CrSi (space group P213), -1.5% biaxial strain in the (111) plane; PET-OMAD-S (machine-learned potential); V/N: 11.5 Å³ per atom [experiment: unstrained CrSi (P213): volume 12.33 Å³/atom (diffraction)]
Nb7Ru (space group Im-3m), +1.5% uniaxial strain along [001]; HISS; V/N: 17.2 Å³ per atom